DFT results

Compound  Space group  System  Method  Result  experiment
W2Se3Te  P3m1  +1.5% biaxial strain in the (0001) plane  GW (G0W0@PBEsol)  calculated smallest direct gap 1.306 eV  -
AlInW2O8  No. 164  -  r²SCAN+rVV10  calculated smallest direct gap 4.689 eV  -
K4IBrCl2F4  No. 38  -  rev-vdW-DF2  calculated smallest direct gap 1.758 eV  -
Bi2OS2  P4/nmm  +1% biaxial strain in the (001) plane  mBEEF  calculated smallest direct gap 1.070 eV  unstrained Bi2OS2 (tetragonal layered, CeOBiS2 type, P4/nmm): band gap = 0.99 eV (powder, diffuse reflectance)
Sr2AuAs  R-3m  -  HSE06  calculated smallest direct gap 0.903 eV; hole mass (harmonic mean over directions) 0.277 m_e  -
MgZnSn2As4  No. 7  keeping the MgZnGe2As4 lattice  PBEsol+U  calculated smallest direct gap 0.680 eV  -
anhydrous magnesium sulfate (MgSO4)  No. 82  uniaxially strained by +1% along [001]  OFR2  calculated smallest direct gap 5.738 eV  -
Sr2CaBN3  P4/mmm  -  rSCAN  calculated smallest direct gap 1.220 eV  -